DFT results

triclinic Zn4In4GaGe3 (P1) was studied in PBEsol, where its V/N equals 20 Å³/atom. Within r2SCAN+SOC, L12 Pt3Sn is found to have a V/N of 16 Å³/atom. In experiments on it, the volume is 16.00 Å³/atom (diffraction).